ordered InP0.75As0.25 [Cm, no. 8], (001) biaxial strain, ε∥ = +1.5%, ε⊥ = 0 by r²SCAN → mean nearest-neighbor separation 2.590 angstrom, smallest first-neighbour distance of indium 2.576 angstrom, longest In–X distance (X = first-shell neighbor) 2.659 angstrom
Sr2NCl [R-3m], +1% biaxial strain in the (0001) plane by GGA-PBEsol → lattice parameter a 3.892 angstrom, c-axis lattice parameter 20.82 angstrom, ρ_calc 4.099 g/cm³, mean nearest-neighbor separation 2.734 angstrom, smallest first-neighbour distance of chlorine 3.102 angstrom, longest Cl–X distance (X = first-shell neighbor) 3.102 angstrom; vs experimental value: unstrained Sr2NCl (R-3m): a = 3.889, c = 20.898 Å (diffraction)
t-zirconia by HSE06@PBE → theoretical band-gap energy 6.10 eV; vs experimental value: band gap = 5.8 eV (tetragonal)
C2SiTa [P3m1, no. 156] by GGA-PBE → average DOS within approximately ±0.4 eV of the Fermi level 0.322 states/eV per atom
ZrSnS4 [P-3m1] by DFT-LDA → volume per atom 21.3 Å³ per atom
Al6Cu5Rh [Pmmm, no. 47] by GGA-PBE → enthalpy of formation -0.35 eV per atom
CuLiO [I4/mmm, no. 139], under +3.38% shear between [110] and [001] by WC (remark: doubtful) → me* 0.62 m₀
Fe4Ni [I4/mmm] by GGA-PBEsol (remark: doubtful) → average DOS within approximately ±0.2 eV of the Fermi level 1.217 states/eV per atom, spin polarization near the Fermi level -46.84 %
ordered Ta0.5Nb0.5N [P321, no. 150] by GGA-PBEsol → enthalpy of formation -1.37 eV per atom
NiSi2Zr [Pmn21, no. 31] by DFT-LDA → average DOS within approximately ±0.2 eV of the Fermi level 0.296 states/eV per atom
N3Nb2Zr [P-3m1, no. 164] by DFT-LDA → average DOS within approximately ±0.2 eV of the Fermi level 0.420 states/eV per atom
kesterite CZTSe, (001) biaxial strain, ε∥ = +1.5%, ε⊥ = 0 by GGA-PBEsol → strain energy 4.376 meV per atom, average in-plane stress (σxx + σyy)/2 (tensile > 0) 2.000 GPa
As2CuIn3Se2 [P-4m2, no. 115], +1.5% [110] uniaxial strain by GGA-PBEsol (remark: doubtful) → σ (uniaxial, tension positive) 0.588 GPa
AuCuSn2 [P-3m1, no. 164], +1.5% [0001] uniaxial strain by GGA-PBEsol → theoretical band-gap energy 0.00 eV
GeN4Si2 [P21/m, no. 11], (001)-plane biaxial strain: -3.6% by GFN1-xTB (tight binding) → strain energy 30.27 meV per atom, average in-plane stress (σxx + σyy)/2 (tensile > 0) -11.74 GPa
BCrV2 [Pnma, no. 62] by GGA-PBE → lattice parameter a 5.313 angstrom, unit-cell parameter b 7.049 angstrom, c-axis lattice parameter 4.692 angstrom
N3NbTa2 [P-6, no. 174], (0001)-plane biaxial strain: -1% by SevenNet-l3i5 (machine-learned potential) → strain energy 3.880 meV per atom, average in-plane stress (σxx + σyy)/2 (tensile > 0) -5.306 GPa
ordered Hf0.5Ti0.5WO4 [Pm, no. 6], -3% axial strain along [010] at fixed cross-section by GGA-PBEsol → mean nearest-neighbor separation 1.955 angstrom, smallest first-neighbour distance of tungsten 1.933 angstrom, longest W–X distance (X = first-shell neighbor) 2.058 angstrom
FeOF [Pmn21], -2.4% biaxial strain in the (001) plane by PBEsol+U → largest local magnetic moment (spin contribution) 4.214 μB; vs experimental value: unstrained FeOF (P42/mnm): ordered moment = 4.8 μB (for Fe, 4.2 K)
Ga2N7Sc5 [R-3m, no. 166] by GGA-PBE → directionally averaged hole effective mass (harmonic mean) 0.496 m₀
ordered Ta1.5Nb0.5CN [P3m1, no. 156] by PET-OMat-S (machine-learned potential) → single-crystal elastic constant C44 33.24 GPa
InCuH2O2 [P-4m2] by GGA-PBE → enthalpy of formation -0.53 eV per atom
AuBiH4 [Cmmm] by PBE+D3(BJ) → lattice parameter a 6.550 angstrom, unit-cell parameter b 7.303 angstrom, c-axis lattice parameter 3.172 angstrom, ρ_calc 8.973 g/cm³, mean nearest-neighbor separation 1.871 angstrom, smallest first-neighbour distance of bismuth 2.173 angstrom
Au2CuInSn4 [Pmn21], at 1 GPa by GGA-PBEsol → lattice parameter a 4.418 angstrom, unit-cell parameter b 10.71 angstrom, c-axis lattice parameter 7.657 angstrom, ρ_calc 9.603 g/cm³, mean nearest-neighbor separation 2.720 angstrom, smallest first-neighbour distance of tin 2.752 angstrom